DFT results

formula  space group  system  functional  remark  result  experimental value
Cu2Sb-type MnAlGe  P4/nmm  -  r²SCAN  -  density of states within about 0.4 eV of the Fermi energy 0.345 states/eV per atom; spin polarisation near the Fermi level 33.79 %; maximum local spin moment 2.599 Bohr magnetons  ordered moment 1.4 μB (powder, for Mn, neutron diffraction)
Ti₂Mo₂CN₃  P3m1  tin incorporated on the titanium sublattice (next to 3 C and 3 N), 1 in every 8 substituted  r²SCAN  doubtful: the cells may differ in a second way, such as a distortion that only some of them made, so their differences needn't come from the stated change  density of states within about 0.4 eV of the Fermi energy 0.349 states/eV per atom; spin polarisation near the Fermi level -0.93 %; total spin magnetic moment of the cell 3.108 Bohr magnetons  -
LaCu2Sb2Se2O4  Fmmm  Cd substituting for Cu, 1 in 6  rVV10  doubtful: it relaxed to a cell whose proportions differ from the given one's by over 8%  density of states within about 0.4 eV of the Fermi energy 0.234 states/eV per atom  -
LaPd intermetallic  Pnma  silver incorporated on the palladium sublattice, 1 in every 16 substituted  HSE06  -  density of states within about 0.4 eV of the Fermi energy 0.608 states/eV per atom  -
Ca₃Pd₄Al₄ intermetallic  I4̄2m  neutral aluminum vacancy, 33-site supercell  r²SCAN  -  density of states within about 0.4 eV of the Fermi energy 0.447 states/eV per atom  -
Ti₈Si₂C₃N₃  P3̄m1  zirconium incorporated on the titanium sublattice (next to 6 N), 4.17% Zr doping  HSE12s  -  density of states within about 0.4 eV of the Fermi energy 0.248 states/eV per atom  -
HfZr₁₂Zn₃ intermetallic  P4/mmm  neutral hafnium-on-zirconium antisite defect (site 1 of 5), 32-site supercell  HISS  -  density of states within about 0.4 eV of the Fermi energy 0.756 states/eV per atom  -
Ti5Sn2  C2/m  Nb substituting for Ti (site 1 of 3), 1 in 20  HISS  -  density of states within about 0.4 eV of the Fermi energy 0.595 states/eV per atom  -
PdTe₂ (palladium telluride)  P3̄m1  silicon incorporated on the palladium sublattice, 1 in every 9 substituted  MS-PBEl  -  density of states within about 0.4 eV of the Fermi energy 0.433 states/eV per atom  -
Hf₆ZrCN₆  R3m  neutral hafnium vacancy (site 3 of 6), 42-site supercell  HISS  -  density of states within about 0.4 eV of the Fermi energy 0.191 states/eV per atom  -
Pd₃Au₂Al intermetallic  Cmmm  -  HSE06  -  density of states within about 0.4 eV of the Fermi energy 0.222 states/eV per atom  -
Ti2NiAl3  P63/mmc  -  LDA  -  density of states within about 0.4 eV of the Fermi energy 1.028 states/eV per atom; maximum local spin moment 0.000 Bohr magnetons  -
Sc₂Rh₅GaB₂ (scandium rhodium gallium boride)  P4/mbm  -  GAM  -  density of states within about 0.4 eV of the Fermi energy 0.321 states/eV per atom  -
Fe₅Pt₄Ni₇ intermetallic  Pmmm  aluminum incorporated on the iron sublattice (site 2 of 3), 20% Al doping  r²SCAN+rVV10  -  density of states within about 0.4 eV of the Fermi energy 0.574 states/eV per atom; spin polarisation near the Fermi level -57.98 %; total spin magnetic moment of the cell 19.3 Bohr magnetons; maximum local spin moment 3.376 Bohr magnetons  -
Hf₃NbTi₂C₆ (hafnium niobium titanium carbide)  C2/m  neutral hafnium-on-titanium antisite defect, 24-site supercell  GGA-PBEsol  -  density of states within about 0.4 eV of the Fermi energy 0.203 states/eV per atom  -
AgZnIn intermetallic  P3m1  tin incorporated on the indium sublattice, 1 in every 9 substituted  v2-sregTM  -  density of states within about 0.4 eV of the Fermi energy 0.333 states/eV per atom  -
PdAl  Pnma  -  r²SCAN  -  density of states within about 0.4 eV of the Fermi energy 0.385 states/eV per atom  -
VRh₂ intermetallic  Pnma  -  HSE06  -  density of states within about 0.4 eV of the Fermi energy 0.619 states/eV per atom  -
NbW₃S₂Se₆  Imm2  neutral tungsten vacancy (next to 6 Se), 24-site supercell  r²SCAN  -  density of states within about 0.4 eV of the Fermi energy 0.418 states/eV per atom  -
WRuIr₂O₈ (tungsten ruthenium iridium oxide)  Cmm2  -  AM05  -  density of states within about 0.4 eV of the Fermi energy 0.491 states/eV per atom  -
La2Au3ZnGa4  P-4m2  -  HISS  -  density of states within about 0.4 eV of the Fermi energy 0.342 states/eV per atom  -
Fe₄Co intermetallic  P3̄m1  -  r²SCAN  -  density of states within about 0.4 eV of the Fermi energy 1.395 states/eV per atom  -
HfTiSe₃Te  P2₁/m  -  r²SCAN+rVV10  doubtful: the average over energy may be far from the value at the Fermi level itself, and can even change the other way  density of states within about 0.4 eV of the Fermi energy 0.318 states/eV per atom  -
Si₆CSn₄Ge  P1  arsenic incorporated on the tin sublattice (site 2 of 4), 1 in every 12 substituted  r²SCAN+D3(BJ)-ATM  -  density of states within about 0.4 eV of the Fermi energy 0.132 states/eV per atom  -